First-principles data

When CaRhGa [#129] is calculated with PBEsol, the volume is 21 Å³ per atom.

When Ag3PS4 [#31] (+1% isotropic strain within the (100) plane) is calculated with r2SCAN+D4, the volume is 21 Å³ per atom. As measured, unstrained Ag3PS4 (Pmn21) has a volume of 21.32 Å³/atom (diffraction).

We ran HSE12 on B2 AuMg [Pm-3m] and found that its volume is 18 Å³ per atom. In the lab, AuMg (Pm-3m) shows a volume of 17.48 Å³/atom (diffraction).

When Ti3RePd2 [#123] is calculated with PET-OMat-S (machine-learned potential), the volume is 16 Å³ per atom.

When Y2AlInO6 [#8] is calculated with PET-MAD-S 1.6 (machine-learned potential), the volume is 13 Å³ per atom.

When Zn3Si [#194] is calculated with HSE06, the volume is 16 Å³ per atom.

When HfTiSn2C4 [#156] (-3% isotropic strain within the (11-20) plane) is calculated with PET-OMAD-S (machine-learned potential), the volume is 15 Å³ per atom.

We ran HSE06 on Li2SrPbAs2 [#164] and found that its volume is 23 Å³ per atom.

When Ga4NP2Sb [#25] is calculated with PBEsol, the volume is 19 Å³ per atom.

When LaRhAs [#109] (-0.75% isotropic strain within the (001) plane) is calculated with r2SCAN+SOC, the volume is 22 Å³ per atom. Experimentally, unstrained LaRhAs (I41md) has a volume of 21.84 Å³/atom (diffraction).

We ran revPBE0 on InGaPSb [#17] and found that its volume is 28 Å³ per atom.

When Lu10CuAu [I4/mmm] (+2.4% uniaxial strain along [001]) is calculated with SOGGA, the volume is 25 Å³ per atom.

We ran HSE06 on Au3InBi2 [#139] and found that its volume is 25 Å³ per atom.

We ran r²SCAN on LuScSe2 [#123] and found that its volume is 21 Å³ per atom.

When AgBiSnS4 [#74] is calculated with PBEsol, the volume is 24 Å³ per atom.

We ran OFR2 on MgTaAu2 [#139] and found that its volume is 17 Å³ per atom.